DFT results

hybrid DFT (HSE06) predicts that VCrO4 (C2/m, monoclinic) (remark: doubtful: it includes the strain energy of another functional's geometry) has an enthalpy of formation of -2.34 eV atom⁻¹. evGW0@r²SCAN predicts that Pb2BaCs2Te4 (C2/m, monoclinic) has a computed band gap Eg of 1.61 eV. hybrid DFT (HSE06) gives Ga3B3As4P2 (P3m1, trigonal) a computed band gap Eg of 0.85 eV. DFT-PBEsol gives ordered Sc2S0.5Se2.5 (C2/m, monoclinic) (+2.4% [100] uniaxial strain, lateral dimensions fixed) a computed band gap Eg of 0.00 eV. mBEEF gives CoGe2 (P42/mnm, tetragonal) a density of states within about 0.2 eV of the Fermi energy of 0.442 states/eV per atom. PBEsol+D3(BJ) gives TlLiKP (R3m, rhombohedral) an electron band mass of 0.32 mₑ. PET-OMat-S (machine-learned potential) gives double perovskite NbCoSr2O6 (Fm-3m, cubic) a min. optical phonon freq. at Γ (imag. as negative) of -44.23 cm^-1. r²SCAN+rVV10 predicts that MoV2Se2Te4 (P3m1, trigonal) has a ρ_calc of 6.421 g/cm^3, a mean NN distance of 2.647 angstrom, a lattice parameter a of 3.493 angstrom, a lattice constant c of 21.20 angstrom and an average distance from the V site to its 6 nearest neighbors of 2.682 angstrom. SCAN predicts that LuLaMgO4 (Aem2, orthorhombic) has an electron band mass of 1.21 mₑ. rVV10 gives VMoWReSe8 (Pmm2) a density of states within about 0.4 eV of the Fermi energy of 0.492 states/eV per atom. DFT (LDA) predicts that rhombohedral NbKO3 (R3m, rhombohedral) (+0.75% shear, axes [11-20] and [1-100]) (remark: doubtful) has a hole eff. mass (directional harmonic avg.) of 1.377 mₑ. In the lab, C28H20F4N6 (P21/m) at ambient pressure shows a volume of 10.41 Å³/atom (300 K, diffraction). HSE06+D3(BJ) gives C28H20F4N6 (P21/m, monoclinic) (at 3 GPa) a V/N of 8.6 Å³/atom. RPA@r²SCAN gives AgSbO2 (R-3m, rhombohedral) an enthalpy of formation of -0.20 eV atom⁻¹. PET-OMat-S (machine-learned potential) gives NdMg2La (Fm-3m) (remark: not the ground state) a V/N of 30.3 Å³/atom. optB86b-vdW gives MnZn3O4 (Pmmm, orthorhombic) a total magnetic moment per atom of 0.00 μB per atom. DFT-PBEsol predicts that ZnIrY2 (P4/mmm, tetragonal) has a V/N of 20.6 Å³/atom. AM05 gives hexagonal NbB2 (+4.5% shear, axes [11-20] and [0001]) a power reflection coefficient at 589 nm of 69.59 %, a refractive index at 589 nm of 2.061, a 589 nm extinction coefficient of 4.212, a refractive index at 193 nm of 2.453 and a 193 nm extinction coefficient of 2.222. DFT (r2SCAN) gives Ni3Pt4Mn2Fe3 (P2/m, monoclinic) (remark: doubtful: it includes the strain energy of another functional's geometry) an enthalpy of formation of -0.27 eV atom⁻¹. GFN1-xTB (tight binding) gives SnSi2 (Pmna, orthorhombic) (uniaxial strain ∥ [010]: +1%) an E_strain of 0.689 meV/atom and a stress along the uniaxial loading direction (positive for tension) of 0.706 GPa. DFT (r2SCAN) predicts that AlY3Te6 (R-3, rhombohedral) has an electron band mass of 0.55 mₑ. DFT (LDA) predicts that PdScNS (P4/mmm, tetragonal) has a density of states within about 0.2 eV of the Fermi energy of 0.250 states/eV per atom and an average band velocity magnitude at EF of 8.635 10⁵ m/s. SCAN+rVV10 predicts that Ti2SnSSe5 (Cm) has a density of states within about 0.2 eV of the Fermi energy of 0.172 states/eV per atom. hybrid DFT (HSE06) gives RbZnAuTe2 (Cmme) (-2.4% biaxial strain in the (010) plane) a computed smallest valence-to-conduction band gap at the same k-point of 2.575 eV, an E_strain of 3.941 meV/atom and an avg. in-plane stress (+ = tension) of -0.754 GPa. SevenNet-0 (machine-learned potential) gives Rh4Co4W (Cm, monoclinic) (ε_biax = +1% in the (100) plane) a V/N of 13.0 Å³/atom.